formula & space group & case & theory & remark & result & measured \\
\hline
FeRb₂Se₂O₆ & R3̄m & - & PBEsol & - & lowest optical phonon at the zone centre (negative if imaginary) 68.33 cm⁻¹ & - \\
HfBi₂SrO₆ & R3 & - & HSE06+BSE & - & binding energy of the lowest direct exciton 0.512 eV; energy of the lowest bright exciton 3.852 eV; onset of strong absorption (10 per μm) 3.675 eV; reflectance at 589 nm 17.30 %; refractive index at 589 nm 2.424 & - \\
SnGe4Si7 & P3m1 & - & TASK & doubtful: the gap is so narrow that the bands may be inverted & mean electron effective mass 0.28 m_e & - \\
Ni₂Co₃Ba & P6/mmm & - & r2SCAN & - & net magnetic moment 1.0 μB/atom & - \\
HgK₄P₂ & R3̄m & under biaxial strain of +0.5% in the (112̄0) plane & LDA & doubtful & hole mass (harmonic mean over directions) 2.191 m_e & - \\
perovskite FeSrO₃ & - & under biaxial strain of +2% in the (111) plane & r2SCAN & doubtful & energy relative to the unstrained cell 9.223 meV/atom & - \\
C₄H₆As₁₀ & P2₁/c & external pressure of 2 GPa & LDA & - & calculated band gap 0.0 eV & - \\
NiPtRh₄ & Pm & - & r2SCAN & - & formation energy 0.0 eV/atom & - \\
PtFe₂Mn & I4̄m2 & - & PBEsol & not the ground state & density 12.99 g/cm³; mean distance to the nearest neighbour 2.532 Å; lattice constant a 3.581 Å; lattice constant c 7.212 Å; mean distance from the Mn site to its 12 nearest neighbours 2.538 Å & - \\
C₅FeO₅ & C2/c & under biaxial strain of -1% in the (001) plane & evGW0@r²SCAN & - & calculated band gap 6.8 eV & - \\
S₂I & C2/m & - & HSE06+D3(BJ) & - & formation energy 0.0 eV/atom & - \\
PbCuAgY & F4̄3m & - & WC & - & elastic constant C44 43.17 GPa; Poisson's ratio (Hill average) 0.380 & - \\
SrLa4Mg & P4/mmm & - & r2SCAN & - & elastic constant C33 31.05 GPa; elastic constant C44 19.47 GPa; Poisson's ratio (Hill average) 0.271; longitudinal speed of sound in a polycrystal 2.828 km/s; transverse speed of sound in a polycrystal 1.585 km/s; elastic Debye temperature 156.3 K & - \\
CuMn₂Ge & P4/mmm & parallel spins & AM05 & - & calculated band gap 0.0 eV & - \\
Zn₅MgSe₂Te₄ & P3m1 & uniaxial strain ε = +0.75% along [11̄00] & r2SCAN & - & energy relative to the unstrained cell 0.271 meV/atom; uniaxial stress, positive in tension 0.475 GPa & - \\
arsenopyrite-type IrN₂ & - & under biaxial strain of -1.5% in the (100) plane & r2SCAN & - & volume 9 Å³/atom & - \\
CdAgCuSiSe₂Te₂ & P1 & - & r2SCAN & - & density 5.636 g/cm³; mean distance to the nearest neighbour 2.472 Å; lattice constant a 6.031 Å; lattice constant b 6.062 Å; lattice constant c 7.157 Å; mean distance from the Si site to its 4 nearest neighbours 2.426 Å & - \\
Ga₂STe₂ & C2/m & - & HSE06+D3(BJ) & - & calculated band gap 1.6 eV & - \\
CaCo2Pb2 & I4/mmm & - & HSE06 & - & elastic constant C33 126.5 GPa; elastic constant C44 24.45 GPa; Poisson's ratio (Hill average) 0.314; longitudinal speed of sound in a polycrystal 3.580 km/s; transverse speed of sound in a polycrystal 1.863 km/s; elastic Debye temperature 224.6 K & - \\
Al₅FeRe₄ & P4/mmm & - & PET-OMat-S (machine-learned potential) & - & volume 14 Å³/atom & - \\
CaMnPH & P63mc & - & MACE-MPA-0 (machine-learned potential) & not the ground state & volume 17 Å³/atom & - \\
Hg₂MgS₃ & Cc & uniaxial strain ε = +2.4% along [010] & PBEsol+D3(BJ) & - & volume 24 Å³/atom & - \\
TaTi₃C₃ & Cmcm & - & revTPSS & doubtful: it includes the strain energy of another functional's geometry & formation energy -0.9 eV/atom & - \\
C14H8CuP6O2 & P-1 & at 3 GPa & HSE06+D3(BJ) & - & calculated band gap 0.0 eV & - \\
Zr3NbSb2As2 & P-6m2 & - & SevenNet-0 (machine-learned potential) & - & formation energy -0.8 eV/atom & - \\
AuPd₄Mn & P1̄ & - & r2SCAN & - & volume 15 Å³/atom & - \\
FeSbSe & P2₁/c & under biaxial strain of -1.2% in the (001) plane & r2SCAN & - & calculated smallest direct gap 0.765 eV & - \\
V₃CaO₈ & C2/m & - & optB88-vdW & - & net magnetic moment 0.1 μB/atom & - \\
Ni₄CoSi₁₀ & C2/m & uniaxial strain ε = -3% along [001] & LDA & - & density of states within about 0.4 eV of the Fermi level 0.236 states/eV per atom & - \\
Zn₅Hf₃ & Pmmm & - & LDA & doubtful: it includes the strain energy of another functional's geometry & formation energy -0.1 eV/atom & - \\
MgZnO2 & R3m & - & evGW@r²SCAN & - & calculated band gap 4.4 eV & MgZnO2 (alloy, P63mc): band gap 4.5 eV (film) \\
C₄H₈N₂O₂Se & P1̄ & uniaxial strain ε = -3% along [010] & rVV10 & - & volume 10 Å³/atom & - \\